crystal  space group  system  experiment  theory  V/N [Å³ per atom]
AgO$_{4}$I  I$\bar{4}$2m  biaxially strained by +0.5% in the (001) plane  unstrained AgO4I (I41/a): volume 14.51 Å³/atom (diffraction)  vdW-DF-C09  15.4